With PBEsol, we obtain for an atomically thin sheet of LiBiBr₄ (+0.5% biaxial strain in its plane) an electron affinity of 4.55 eV.
Calculations on NbSiC2 in P3m1 with PET-OMat-S (machine-learned potential) yield a shear modulus (Hill average) of 62.22 GPa, a Young's modulus (Hill average) of 168.0 GPa, an elastic constant C11 of 318.8 GPa, an elastic constant C12 of 100.6 GPa, an elastic constant C13 of 117.1 GPa and an elastic constant C33 of 383.6 GPa.
Calculations on Nb₂CN in C2/m, no. 12 with r2SCAN yield a volume of 11.1 Å³/atom.
With PBEsol, we obtain for Ni2HgSn in P6mm an energy of formation of -0.13 eV/atom.
Calculations on Sr₂PbMoO₆ in Fm-3m, no. 225 with PW91 yield a volume of 16.0 Å³/atom.
With PBE, we obtain for H₂ZrMoO₆ in R-3, no. 148 a mean electron mass of 0.65 m_e.
Calculations on EuNdC₅ in C2/c, no. 15 with PBE+U yield a volume of 15.0 Å³/atom.
With HSE06@PBE, we obtain for SnSi₂ in I-4m2, no. 119 (-1.5% biaxial strain in the (001) plane) (remark: doubtful: the step to a band edge, which was taken from another method's bands, may not hold here) a calculated band gap of 0.79 eV.
With PBEsol, we obtain for RuCoAl₂ in I4/mmm, no. 139 (+1% uniaxial strain along [100]) a lattice constant c of 11.64 Å, a density of 7.190 g/cm³, a mean distance to the nearest neighbour of 2.510 Å, a shortest distance from Co to its first shell of neighbours of 2.509 Å, a longest distance from Co to its first shell of neighbours of 2.539 Å and a mean transverse strain of -0.240 %.
Calculations on MoSn₂S₃Se₃ in P3m1, no. 156 with rev-vdW-DF2 yield a lattice constant a of 3.630 Å, a lattice constant c of 17.86 Å, a density of 5.430 g/cm³ and a mean distance to the nearest neighbour of 2.596 Å.
With PET-MAD-S 1.6 (machine-learned potential), we obtain for ordered In₀.₇₅Ga₀.₂₅Sb in R3m, no. 160 (remark: without LO-TO splitting) a top optical phonon of 211 cm-1.
With PBEsol, we obtain for RuCo₃NiSi₁₀ in Cm, no. 8 a volume of 13.0 Å³/atom.
With PBE, we obtain for Nb₄VC₂N₃ in P-6m2, no. 187 a density of states within about 0.2 eV of the Fermi level of 0.483 states/eV per atom.
Calculations on AlB2-type YB2 in P6/mmm (+2.4% biaxial strain in the (0001) plane) with r2SCAN yield a volume of 12.6 Å³/atom. In experiments on unstrained YB2 (P6/mmm), the volume is 12.12 Å³/atom (diffraction).
With PBEsol, we obtain for CaCd₂PSb in P3m1, no. 156 a bulk modulus of 53 GPa.
Calculations on InGaPAs in R3m (on the lattice of InGaPSb) with PBE+D3(BJ) yield a bulk modulus of 37 GPa.